How well do first-principles methods describe Er2Ni2Sn (P4/mbm)?

Lattice constant a: calculated: PBE 7.311 Å | experiment: 7.272 Å (X-ray diffraction)
Lattice constant c: calculated: PBE 3.617 Å | experiment: 3.643 Å (X-ray diffraction)